{"compound": "Li4Ge(C6H4O2N)(C6H4O3N)3·4H2O", "space_group": "P1", "method": "r2SCAN+D4", "remark": "the magnetic order is undecided", "net spin moment [Bohr magnetons per atom]": 0.0}
{"compound": "Cu(HSO4)2", "space_group": "P2_1/c, no. 14", "method": "r2SCAN+U+rVV10", "atomic volume [Å^3/atom]": 11}
{"compound": "In4SiTe4", "space_group": "Pa-3", "method": "r2SCAN+rVV10", "modulus of elasticity in shear [GPa]": 12, "Young's modulus E [GPa]": 33}
{"compound": "ordered MgSe0.5S0.5", "space_group": "R-3m, no. 166", "system": "Li_Mg center", "method": "r2SCAN, against HSE06's band edges", "depth of the defect's deepest level from the nearer band edge [eV]": 0.24, "acceptor transition level of the dopant relative to the valence-band maximum [eV]": 0.24}
{"compound": "NaSr5Ni6Ir2Zn2Si2", "space_group": "P-3m1, no. 164", "method": "r2SCAN+rVV10", "ΔHf [eV per atom]": -0.3}
{"compound": "Zr2Fe3Ni (10-13)", "space_group": "P6_3/mmc, no. 194", "method": "DFT (r2SCAN)", "surface energy σ [J m-2]": 2.3}
{"compound": "V5S9", "space_group": "C2/m, no. 12", "method": "DFT (r2SCAN)", "calculated VBM–CBM gap [eV]": 0.0}
{"compound": "AcHfN2", "space_group": "R-3m, no. 166", "method": "DFT (r2SCAN)", "bulk elastic modulus [GPa]": 179}
{"compound": "SrCN2", "space_group": "Pa-3", "method": "r2SCAN+rVV10", "atomic volume [Å^3/atom]": 16, "experiment": "SrCN2 (R-3m): volume = 17.12 Å³/atom (293 K, diffraction)"}
{"compound": "Fe2W2MoO12", "space_group": "Pbcn", "method": "r2SCAN+U", "atomic volume [Å^3/atom]": 17}
{"compound": "La3AsTe3", "space_group": "I4_132, no. 214", "method": "r2SCAN+rVV10", "ΔHf [eV per atom]": -1.8}
{"compound": "AcCu8In7O16", "space_group": "C2/m, no. 12", "method": "hybrid DFT (HSE06)", "net spin moment [Bohr magnetons per atom]": 0.0}
{"compound": "HfTi2Sn3B2O9N2", "space_group": "P312, no. 149", "system": "neutral V_N center, N-rich", "method": "DFT (r2SCAN)", "E_f [eV]": 8.4}
{"compound": "Bi2GeO5", "space_group": "Cmc2_1, no. 36", "method": "DFT (r2SCAN)", "bulk elastic modulus [GPa]": 67}
{"compound": "LaNiPdP2 (101)", "space_group": "P4/nmm, no. 129", "system": "spin-paired calculation", "method": "DFT (r2SCAN)", "E_vac − EF [eV]": 2.9}
{"compound": "CaAl2ThO6", "space_group": "Pmc2_1, no. 26", "method": "DFT (r2SCAN)", "net spin moment [Bohr magnetons per atom]": 0.0}
{"compound": "vulcanite CuTe", "space_group": "Pmmn", "method": "r2SCAN+rVV10", "mass per unit volume [g/cc]": 6.99, "formation energy with respect to competing phases [meV per atom]": -1, "cohesion energy [eV per atom]": 3.39, "total DOS at the Fermi energy [per eV per atom]": 0.35, "experiment": "density = 7.09 g/cm³ (orthorhombic, 298 K), cohesive energy = 578 kJ/mol (heats of formation)"}
{"compound": "MgCoIr", "space_group": "Cmcm", "method": "DFT (PBEsol)", "net spin moment [Bohr magnetons per atom]": 0.0}
{"compound": "Ni3Sb", "space_group": "Pm-3m, no. 221", "method": "DFT (r2SCAN)", "mass per unit volume [g/cc]": 9.83, "formation energy with respect to competing phases [meV per atom]": 41, "cohesion energy [eV per atom]": 4.21, "total DOS at the Fermi energy [per eV per atom]": 1.04}
{"compound": "Ti24Ge5N21", "space_group": "P-3m1", "method": "DFT (r2SCAN)", "atomic volume [Å^3/atom]": 11}
{"compound": "AgCuSiSe3", "space_group": "Cc", "method": "r2SCAN+rVV10", "modulus of elasticity in shear [GPa]": 21, "Young's modulus E [GPa]": 57}
{"compound": "NiTeO3", "space_group": "P6_3, no. 173", "method": "r2SCAN+U", "calculated VBM–CBM gap [eV]": 3.7}
{"compound": "TiTa6MoP8 (023)", "space_group": "Cmm2, no. 35", "method": "DFT (PBEsol)", "surface energy σ [J m-2]": 2.6}
{"compound": "RbSrBi", "space_group": "P4/nmm, no. 129", "method": "r2SCAN+rVV10", "ΔHf [eV per atom]": -0.9}
{"compound": "OsSiTe", "space_group": "Pmn21", "method": "r2SCAN+rVV10", "bulk elastic modulus [GPa]": 156}
{"compound": "CaB3N (001)", "space_group": "P4/mbm, no. 127", "method": "DFT (r2SCAN)", "E_vac − EF [eV]": 3.4}
{"compound": "BaMgSbF", "space_group": "P4/nmm, no. 129", "method": "HSE06 with spin-orbit coupling where it matters, at 300 K", "HSE06 density-of-states hole mass mdh [m_e]": 1.16}
{"compound": "K2VSbSe2S3", "space_group": "Ama2, no. 40", "method": "r2SCAN+rVV10", "ΔHf [eV per atom]": -1.0}
{"compound": "Rb2LiNbTe4", "space_group": "Fddd, no. 70", "method": "r2SCAN+rVV10", "bulk elastic modulus [GPa]": 15}
{"compound": "Ti33N38", "space_group": "P4/mmm, no. 123", "method": "DFT (r2SCAN)", "area-averaged γ of the equilibrium crystal shape (ECS) [J m-2]": 0.32, "fractional area of the dominant set of symmetry-equivalent faces on the Wulff polyhedron [%]": 83, "particle flatness (Wulff model)": 10.09, "elongation of the Wulff shape": 1, "sphericity of the equilibrium crystal shape": 0.43}
{"compound": "Ca2Hf3O8", "space_group": "C2/m, no. 12", "method": "DFT (r2SCAN)", "mass per unit volume [g/cc]": 6.75, "formation energy with respect to competing phases [meV per atom]": 62, "cohesion energy [eV per atom]": 7.16}
{"compound": "Sc3MgB4H", "space_group": "P3m1, no. 156", "method": "DFT (r2SCAN)", "area-averaged γ of the equilibrium crystal shape (ECS) [J m-2]": 1.03, "fractional area of the dominant set of symmetry-equivalent faces on the Wulff polyhedron [%]": 62, "particle flatness (Wulff model)": 3.54, "elongation of the Wulff shape": 1, "sphericity of the equilibrium crystal shape": 0.72, "formation energy of a 5 nm nanoparticle [eV per atom]": -0.546}